First-principles data

InSeCl (indium selenide chloride) (space group P2₁/c), Zn on the In site (ZnIn) | r2SCAN+rVV10 | room-temperature width of the acceptor's emission band 0.47 eV
cadmium chromium selenide spinel | HSE | calculated band gap 1.26 eV; vs experimental value: band gap = 1.16 eV (20 K)
RbBaPbF5 (space group Cc) | r2SCAN+U | bulk modulus 32 GPa
Pd₁₀Mn₉Ge₈ (space group R3), (101̄1)-oriented surface | r²SCAN | surface energy 1.07 J/m²
MgTaZn6 (space group Fm-3m), (111) surface | the study of adsorption in HSE06 (starting from r2SCAN's structures) | adsorption energy of Cl by HSE06 -2.05 eV | adsorption energy of OH by HSE06 -1.62 eV | adsorption energy of Cl less that of OH by HSE06 -0.43 eV
CsAs₂S₃ (space group Pmmn) | r²SCAN | volume 33.0 Å³ per atom
Rb₂WS₄ (rubidium tetrathiotungstate) (space group P2₁/m) | HSE06+D3 | volume 28.8 Å³ per atom; vs experimental value: Rb2WS4 (Pnma): volume = 29.87 Å³/atom (diffraction)
Pd₃CeS₄ (space group Pm3̄n), (211)-oriented surface | RPBE | adsorption energy of O by RPBE 0.78 eV | adsorption energy of CO by RPBE -0.94 eV | adsorption energy of O less that of CO by RPBE 1.72 eV
SnF₄ (tin(IV) fluoride) (space group I4/mmm) | r2SCAN+rVV10 | density 5.09 g/cm³ | energy above competing phases -534 meV/atom | cohesive energy 4.03 eV/atom; vs experimental value: density = 4.78 g/cm³ (tetragonal), cohesive energy = 3.69 eV per atom (heats of formation)
NbRbTeO₆ (space group Imma) | r²SCAN | volume 15.2 Å³ per atom
Cu3Au-type InPt₃ | r²SCAN | density 17.97 g/cm³ | energy above competing phases -38 meV/atom | cohesive energy 5.29 eV/atom | states at Fermi level 0.78 per eV per atom; vs experimental value: density = 18.33 g/cm³ (yixunite)
GaAlSiS4 (space group I-4) | r²SCAN | shear modulus 7 GPa | Young's modulus 18 GPa